Calculated properties

Calculations on fluorite TiO2 (space group Fm-3m) with DFT-LDA (remark: doubtful: it includes the strain energy of another functional's geometry) yield a heat of formation of -3.21 eV atom⁻¹. As measured, TiO2 (phase not stated) has a formation enthalpy of -939.7 kJ/mol, or -3.246 eV/atom (298.15 K).
With DFT (PBEsol), we obtain for Pb2SnTiO6 (space group P4mm) (remark: without LO-TO splitting) a maximum zone-center phonon frequency (no LO-TO splitting) of 730 cm-1.
Calculations on Ru2CoPtSi8 (space group R3m) with MACE-MPA-0 (machine-learned potential) (remark: doubtful: it relaxed to a cell whose proportions differ from the given one's by over 8%) yield a mean atomic volume of 14.9 Å³ per atom.
With PET-OMAD-S (machine-learned potential), we obtain for ZnGeN2 (space group P3m1) a lowest zone-centre optic mode frequency (negative when imaginary) of 120.3 cm-1.
Calculations on TiMoAl4 (space group F222) with SevenNet-l3i5 (machine-learned potential) yield a heat of formation of -0.36 eV atom⁻¹.
Calculations on Ag2GeO2 (space group C2/c) (under uniaxial strain of +1% in the [001] direction) with MACE-MPA-0 (machine-learned potential) yield a mean atomic volume of 16.5 Å³ per atom.
With DFT (PBEsol), we obtain for SrTiO3 (space group P4mm) a mean atomic volume of 11.8 Å³ per atom. When SrTiO3 (Pm-3m) is measured, the volume is 11.91 Å³/atom (diffraction).
With HSE06@PBE, we obtain for RbKS3 (space group Cmc21) a calculated minimum direct energy gap of 2.452 eV.
Calculations on Al8Te4Se3S (space group P3m1) (-3.6% equibiaxial strain in (0001), other strain components zero) with HSE06@PBE yield a calculated minimum direct energy gap of 2.084 eV.
With PBE0@PBE, we obtain for GaAlO3 (space group Cm) (under uniaxial strain of +1.5% in the [100] direction) a calculated minimum direct energy gap of 5.537 eV. In the lab, GaAlO3 (alloy, R-3c) shows a band gap of 6.45 eV (film, XPS energy-loss onset).
Calculations on GaP (space group R-3m) (biaxial ε_∥ = +2%, (11-20) plane) with HSE06@PBE yield a calculated minimum direct energy gap of 1.873 eV. As measured, unstrained GaP (F-43m) has a smallest direct gap of 2.78 eV (298 K, at zone centre).
With PET-OMat-S (machine-learned potential), we obtain for VMo3N4 (space group P-3m1) (+1% biaxial strain in the (0001) plane) an E_strain of 4.101 meV atom⁻¹ and a mean in-plane normal stress in the tension-positive convention of 6.597 GPa.